DFT results

GGA-PBEsol predicts that orthorhombic palladium platinum germanide Pd4Pt2Ge3 [Amm2, orthorhombic] has a calculated band gap of 0.00 eV. r2SCAN+D3(BJ)-ATM predicts that the (100) surface of TiVO4 [P-421m] (9.1 Å film) has an electron affinity of 5.45 eV. PBE+D3 gives the H_{i}⁰ defect in fcc Cu (27-site supercell) a density of states within about 0.4 eV of the Fermi level of 0.284 states/eV per atom. LAK predicts that a 2D sheet of rhombohedral C [R-3m, rhombohedral] (4 ML) has a work function of 4.25 eV. In experiments on C (graphene, P63/mmc), the work function is 4.34 eV (monolayer, film). HSE predicts that the V_{Ga}⁰ defect in orthorhombic copper indium gallium oxide Cu2InGaO4 [Pmma, orthorhombic] (32-site supercell) (remark: doubtful) has a calculated widest gap near the Fermi level of 0.427 eV. GGA-PBEsol gives the V_{Zn}⁰ defect in orthorhombic cadmium zinc tin oxide CdZnSnO4 [Pmma, orthorhombic] (28-site supercell) a mean outward shift of the defect site's first shell of neighbours of 0.081 Å and a largest shift of a host atom of 0.127 Å. GGA-PBE predicts that the (001) surface of HfNbO4 [I41/a] (5.2 Å film) has a work function of 3.67 eV. revPBE predicts that the (100) surface of InAl2As3 [I-4m2] (8.2 Å film) has an electron affinity of 3.86 eV. DFT-LDA gives the V_{Ti}⁰ defect in rhombohedral tungsten titanium carbide WTiC2 [R-3m, rhombohedral] (28-site supercell) a density of states within about 0.4 eV of the Fermi level of 0.300 states/eV per atom. PBE+D3(BJ) predicts that a 2D sheet of orthorhombic tantalum tungsten sulfide TaWS4 [Pmma, orthorhombic] (2 ML) has a work function of 5.84 eV. GGA-PBE predicts that a sheet of BiSbBr6 has a formation energy of -0.81 eV per atom. GGA-PBEsol gives a (11-20)-oriented surface of rhombohedral ordered GaP0.2As0.8 [R3m, rhombohedral] (4.0 Å thin film) a calculated smallest direct gap of 1.763 eV. Experiment gives bulk GaP0.2As0.8 (alloy, F-43m) a band gap of 1.62 eV (300 K). GGA-PBEsol predicts that a (001)-oriented surface of wilkmanite (Ni3Se4) (5.3 Å thin film) has a surface energy of 0.85 J/m². TPSS predicts that hexagonal ZnTe [P63mc, hexagonal] (remark: doubtful: it includes the strain energy of another functional's geometry) has a formation energy of -0.40 eV per atom. Experimentally, ZnTe (zincblende, F-43m) has a formation enthalpy of -120.5 kJ/mol (298 K). HSE06@PBE predicts that a (11-20)-oriented surface of trigonal PbCdSSe [P3m1, trigonal] (6.1 Å thin film) has a calculated band gap of 1.76 eV. GGA-PBEsol predicts that the V_{Na}⁰ defect (site 2 of 2) in monoclinic Na2PS3 [C2/m, monoclinic] (36-site supercell) has a mean outward shift of the defect site's first shell of neighbours of 0.009 Å and a largest shift of a host atom of 0.254 Å. GGA-PBEsol gives the W_{V} defect in rhombohedral gallium vanadium carbide GaVC2 [R3m, rhombohedral] (site fraction 1/7) a mean distance from the doped site to its 4 nearest neighbours of 1.970 Å and a change in volume per atom of 1.000 %. PET-OMat-S (machine-learned potential) predicts that the V_{Sn}⁰ defect in wurtzite SnC [P63mc, hexagonal] (in the tin-rich limit, using a cell of 36 atoms) has a formation energy of 6.11 eV. DFT-LDA gives a sheet of Cd2AsI [P3m1] (1 layer) (remark: doubtful) an electron affinity of 4.07 eV. HSE03 predicts that MnSe [R-3m] has a calculated widest gap near the Fermi level of 2.128 eV, a calculated gap between filled and empty levels of 2.128 eV and a largest spin moment on one atom of 4.449 μB. In the lab, MnSe (NaCl type, Fm-3m) shows a band gap of 2.5 eV. PET-OMAD-S (machine-learned potential) gives orthorhombic tin sulfide SnS [Pnma, orthorhombic] a volume of 23.2 Å³ per atom. When it is measured, the volume is 24.54 Å³/atom (diffraction). r²SCAN predicts that a (311)-oriented surface of face-centered cubic Mg (6.8 Å thin film) has a work function of 3.56 eV. Experimentally, Mg (hcp, P63/mmc) has a work function of 3.66 eV. r2SCAN+D3(BJ)-ATM gives Sr2ZrTiO6 [I4/m] a highest zone-centre vibration of the computed cell of 826.0 cm⁻¹. r²SCAN gives a (11-20)-oriented surface of rhombohedral MgZr intermetallic [R-3m, rhombohedral] (10.6 Å thin film) a mean distance to the nearest neighbour of 2.985 Å, a distance between the film's outermost nuclei of 9.223 Å and a shortest distance between two atoms of 2.893 Å.